{"formula": "intermetallic FePd", "sg": "R-3m, #166", "xc": "EAM (force field)", "cell volume per atom [Å³ per atom]": 13}
{"formula": "Na2AuAs (sodium gold arsenide)", "sg": "Cmcm, #63", "xc": "PBE+D3", "cell volume per atom [Å³ per atom]": 22}
{"formula": "rutile-type O2Ru", "xc": "MACE-MPA-0 (machine-learned potential)", "cell volume per atom [Å³ per atom]": 11, "lab value": "volume = 10.45 Å³/atom (diffraction)"}
{"formula": "Ag4BC3", "sg": "P-6m2, #187", "xc": "SevenNet-0 (machine-learned potential)", "cell volume per atom [Å³ per atom]": 14}
{"formula": "MnP-type FeP", "xc": "GGA-PBEsol", "remark": "not the ground state", "cell volume per atom [Å³ per atom]": 11, "lab value": "volume = 11.80 Å³/atom (diffraction)"}
{"formula": "Ti2CSn MAX phase", "sg": "P63/mmc", "xc": "CHGNet 0.3.0 (machine-learned potential)", "cell volume per atom [Å³ per atom]": 15}
{"formula": "ZnSiN2", "sg": "R3m", "xc": "PBE+D3(BJ)", "cell volume per atom [Å³ per atom]": 10}
{"formula": "Ba2MoO8RuSr2", "sg": "Amm2, #38", "xc": "GGA-PBE", "cell volume per atom [Å³ per atom]": 15}
{"formula": "ordered NiGe0.5Si0.5", "sg": "Pmn21, #31", "xc": "GGA-PBE", "cell volume per atom [Å³ per atom]": 13}
{"formula": "zinc-blende AsGa", "xc": "GGA-PBE", "cell volume per atom [Å³ per atom]": 24, "lab value": "volume = 22.59 Å³/atom (diffraction)"}
{"formula": "PtPdTe4 (platinum palladium telluride)", "sg": "C2/m, #12", "xc": "PET-MAD-S 1.6 (machine-learned potential)", "cell volume per atom [Å³ per atom]": 26}
{"formula": "YSc2In2N5 (yttrium scandium indium nitride)", "sg": "Imm2, #44", "xc": "MACE-MPA-0 (machine-learned potential)", "cell volume per atom [Å³ per atom]": 13}
{"formula": "Al2GaN6Sc2Y", "sg": "C2, #5", "xc": "MACE-MPA-0 (machine-learned potential)", "cell volume per atom [Å³ per atom]": 11}
{"formula": "In3GaTe4", "sg": "I422", "xc": "PET-MAD-S 1.6 (machine-learned potential)", "cell volume per atom [Å³ per atom]": 32}
{"formula": "ordered PtGe0.5Si0.5", "sg": "Pmc21, #26", "xc": "PET-MAD-S 1.6 (machine-learned potential)", "cell volume per atom [Å³ per atom]": 16}
{"formula": "ordered Si0.5Sn0.5", "sg": "P-6m2, #187", "xc": "PET-OMAD-S (machine-learned potential)", "cell volume per atom [Å³ per atom]": 27}
{"formula": "ordered W0.6Mo0.4", "sg": "Fmmm, #69", "xc": "SevenNet-l3i5 (machine-learned potential)", "cell volume per atom [Å³ per atom]": 16}
{"formula": "intermetallic YFeNi3Pt", "sg": "P-6m2, #187", "xc": "SevenNet-0 (machine-learned potential)", "cell volume per atom [Å³ per atom]": 15}
{"formula": "beta-P2Zn", "sg": "P21/c, #14", "xc": "PET-MAD-S 1.6 (machine-learned potential)", "cell volume per atom [Å³ per atom]": 20, "lab value": "P2Zn (P41212): volume = 19.99 Å³/atom (diffraction)"}
{"formula": "gamma-Ge3N4", "sg": "Fd-3m, #227", "xc": "GGA-PBE", "cell volume per atom [Å³ per atom]": 10}
{"formula": "BaSr2TiMoO8", "sg": "R3m", "xc": "GGA-PBEsol", "cell volume per atom [Å³ per atom]": 15}
{"formula": "BaPtSb3 (barium platinum antimonide)", "sg": "Fmm2, #42", "xc": "MACE-MPA-0 (machine-learned potential)", "remark": "doubtful: it relaxed to a cell whose proportions differ from the given one's by over 8%", "cell volume per atom [Å³ per atom]": 29}
{"formula": "ordered Li2Se0.75S0.25", "sg": "Pm-3m, #221", "xc": "GGA-PBEsol", "cell volume per atom [Å³ per atom]": 17}
{"formula": "Hg2S2TeZn", "sg": "Imm2, #44", "xc": "r2SCAN+D3(BJ)-ATM", "cell volume per atom [Å³ per atom]": 26}
{"formula": "intermetallic Li3Sc", "sg": "Pm-3m, #221", "xc": "r²SCAN", "cell volume per atom [Å³ per atom]": 22}
{"formula": "HfSnO4 (hafnium tin oxide)", "sg": "Pmma, #51", "xc": "SevenNet-l3i5 (machine-learned potential)", "cell volume per atom [Å³ per atom]": 30}
{"formula": "HfTiN2", "sg": "Pmmn", "xc": "GGA-PBE", "cell volume per atom [Å³ per atom]": 11}
{"formula": "CuPt-type In0.5Ga0.5As", "xc": "GGA-PBE", "cell volume per atom [Å³ per atom]": 27}
{"formula": "ordered Cd0.5Hg0.5S", "sg": "P-4m2, #115", "xc": "PET-OMAD-S (machine-learned potential)", "cell volume per atom [Å³ per atom]": 25}
{"formula": "intermetallic TaAl12", "sg": "Im-3, #204", "xc": "GGA-PBE", "cell volume per atom [Å³ per atom]": 17}
{"formula": "Ba2CaNBi", "sg": "P4/mmm", "xc": "GGA-PBEsol", "cell volume per atom [Å³ per atom]": 30}
{"formula": "AsIn4NP2", "sg": "R3m, #160", "xc": "PET-OMat-S (machine-learned potential)", "cell volume per atom [Å³ per atom]": 24}